DFT results

r2SCAN+D3(BJ) predicts that AlPS4 (space group No. 23) (+2.4% biaxial strain in the (001) plane) (remark: without LO-TO splitting) has a top optical phonon of 580 cm-1.

As measured, Sb2SeTe2 (R-3m) has a highest zone-centre phonon of 168 cm⁻¹ (rhombohedral tetradymite-type, 300 K, polarised micro-Raman). rev-vdW-DF2 gives tetradymite-type Sb2SeTe2 (remark: without LO-TO splitting) a top optical phonon of 173 cm-1.